Simulation summary

GGA-PBE predicts that Ni4AgCuSb2 (Pm) has a DOS within ~0.2 eV of E_F of 0.675 states/eV per atom.

RPBE gives a 2D sheet of NaSbSeTe (+2.4% uniaxial strain along the shortest lattice vector, other dimensions fixed) an ionization potential of 5.08 eV.

GGA-PBEsol gives CdZnSe2 (R3m) (+3% biaxial strain in the (0001) plane) a lattice parameter a of 4.256 Å, a c-axis length of 19.99 Å, a density ρ of 5.334 g/cc, a mean distance to the closest neighbouring atom of 2.512 Å, a minimum distance from Zn to its nearest neighbors of 2.438 Å and a longest Zn bond length in the first coordination shell of 2.546 Å.

Experiment gives Ti0.5Si0.5O2 (alloy) a static permittivity of 23 (sol-gel film calcined at 600 C, 0.5 kHz to 13 MHz, approximate). AM05 gives TiSiO4 (F-43m) a static relative permittivity of 4.9.

PET-OMat-S (machine-learned potential) gives RuMo (P-6m2) a volume per atom of 14.7 Å³ per atom.

GGA-PBE predicts that rhombohedral PbSnSbBi (R3m, #160) has a formation energy from the elements of 0.14 eV atom⁻¹.

PBEsol+D3 gives hexagonal ordered CdS₀.₅Se₀.₅ (P6̄m2, #187) (+2.4% biaxial strain parallel to (0001)) an E_strained − E_unstrained of 8.888 meV per atom and a mean in-plane normal stress in the tension-positive convention of 2.899 GPa.

GGA-PBEsol predicts that cubic ZrC₁₂ (Fm3̄m, #225) has a DOS within ~0.4 eV of E_F of 0.444 states/eV per atom.

MACE-MPA-0 (machine-learned potential) gives cubic manganese disulphide (Fd3̄m, #227) (uniaxial [111] strain of +1.5%) an E_strained − E_unstrained of 0.935 meV per atom and a longitudinal stress in uniaxial tension (+) or compression (−) of 1.049 GPa.

WC predicts that Lu3NbO7 (Cmmm) has a volume per atom of 12.8 Å³ per atom.

GGA-PBEsol predicts that orthorhombic Cs₂HgGeCl₆ (Amm2, #38) (uniaxial [001] strain of -0.75%) has a lattice parameter a of 10.48 Å, a b lattice parameter of 7.497 Å, a c-axis length of 7.447 Å, a density ρ of 4.268 g/cc, a mean distance to the closest neighbouring atom of 2.765 Å and a minimum distance from Cl to its nearest neighbors of 2.397 Å.

HSE06@PBE predicts that cubic Li₂TaNbO₆ (Fm3̄m, #225) has a calculated minimum direct band gap of 3.783 eV.

Experiment gives BaZrO3 (Pm-3m) a volume of 14.73 Å³/atom (diffraction). r²SCAN predicts that cubic BaZrO3 (Pm-3m) has a volume per atom of 14.9 Å³ per atom.

vdW-DF2 predicts that trigonal AgCuAl (P3m1, #156) (uniaxial [0001] strain of +2.4%) has a DOS within ~0.2 eV of E_F of 0.297 states/eV per atom and a mean Fermi velocity ⟨v_F⟩ of 9.727 10⁵ m/s.

GGA-PBEsol gives YSn3 (Fm-3m) a lowest optical phonon frequency at Γ (imaginary shown as negative) of 75.79 cm⁻¹.

PBE+D3(BJ) gives hexagonal tin(IV) sulfide (P6₃/mmc, #194) (remark: doubtful) a DOS within ~0.2 eV of E_F of 0.135 states/eV per atom.

HSE gives hexagonal TiSiC₂ (P6₃mc, #186) a calculated minimum direct band gap of 2.032 eV.

PET-OMat-S (machine-learned potential) predicts that rutile titania (-1.5% biaxial strain parallel to (001)) has an E_strained − E_unstrained of 4.971 meV per atom and a mean in-plane normal stress in the tension-positive convention of -5.085 GPa.

GW (G0W0@PBE) predicts that trigonal ordered Ga₀.₅Al₀.₅N (P3m1, #156) (-2.4% biaxial strain parallel to (112̄0), zero out-of-plane strain) has a calculated minimum direct band gap of 4.264 eV.

r²SCAN+D3(BJ)-ATM predicts that trigonal NbW₃S₆Se₂ (P3m1, #156) has a DOS within ~0.4 eV of E_F of 0.191 states/eV per atom.

PET-OMAD-S (machine-learned potential) gives monoclinic CdHgW₂O₈ (P2, #3) a VRH shear modulus G of 27.33 GPa, an isotropic Young's modulus in the Voigt–Reuss–Hill (VRH) scheme of 76.14 GPa, a ν (Hill average) of 0.393, a longitudinal wave velocity of the polycrystalline aggregate of 4.208 km s⁻¹, a transverse wave speed c_T in a polycrystalline solid of 1.766 km s⁻¹ and a Debye temperature (elastic) of 254.4 K.

In the lab, AlP (F-43m) shows a band gap of 2.4 eV (zincblende, indirect). GW (G0W0@LDA) gives zinc-blende aluminium phosphide (F4̄3m, #216) a calculated band gap of 2.38 eV.

HSE06@PBE predicts that monoclinic InGa₃Al₂N₆ (Pm, #6) has a calculated band gap of 2.67 eV.

PET-MAD-S 1.6 (machine-learned potential) predicts that orthorhombic W₂MoSi₆ (C222, #21) (+0.8% biaxial strain parallel to (001)) has an E_strained − E_unstrained of 2.085 meV per atom and a mean in-plane normal stress in the tension-positive convention of 3.102 GPa.

In the lab, Co (Fm-3m) shows a Young's modulus of 199.7 GPa (β (fcc), 298 K) and a C12 of 160 GPa (298 K). In the lab, Co (ε, hcp, P63/mmc) shows a shear modulus of 77.3 GPa. GGA-PBEsol gives cubic cobalt metal (Fm3̄m, #225) a DOS within ~0.2 eV of E_F of 1.139 states/eV per atom, a mean Fermi velocity ⟨v_F⟩ of 3.766 10⁵ m/s, a spin polarization around the Fermi energy of -74.10 %, a VRH shear modulus G of 114.5 GPa, an isotropic Young's modulus in the Voigt–Reuss–Hill (VRH) scheme of 296.5 GPa and a second-order elastic constant C12 of 195.8 GPa.

r²SCAN gives orthorhombic Mg₃Hf₂O₇ (Cmc2₁, #36) a density ρ of 6.724 g/cc, a mean distance to the closest neighbouring atom of 2.015 Å, a lattice parameter a of 18.49 Å, a b lattice parameter of 5.324 Å, a c-axis length of 5.437 Å and a mean bond length between the Hf site and its 6 nearest neighbours of 2.076 Å.

PET-OMat-S (machine-learned potential) gives L12 MnNi₃ (remark: without LO-TO splitting) a maximum zone-center phonon frequency (no LO-TO splitting) of 287 cm⁻¹.

r²SCAN gives BaZrAg2Sb4 (P4mm) (remark: doubtful: it includes the strain energy of another functional's geometry) a formation energy from the elements of -0.47 eV atom⁻¹.

GGA-PBEsol gives hexagonal diplatinum silicide (P6₃/mmc, #194) (external pressure of 6 GPa) a DOS within ~0.2 eV of E_F of 0.424 states/eV per atom.

GGA-PBE gives α-trisilicon tetranitride (+2.4% biaxial strain parallel to (112̄0)) a mean in-plane normal stress in the tension-positive convention of 10.40 GPa.

Experiment gives YNi2Si2 (I4/mmm) at ambient pressure a volume of 14.97 Å³/atom (diffraction). GGA-PBEsol gives YNi2Si2 (I4/mmm) (at 8 GPa) a volume per atom of 13.9 Å³ per atom.

PBEsol+D3(BJ) gives Ga2AlPAs2 (I-4m2) a harmonic average of the effective mass of holes over crystal directions of 0.181 m_0.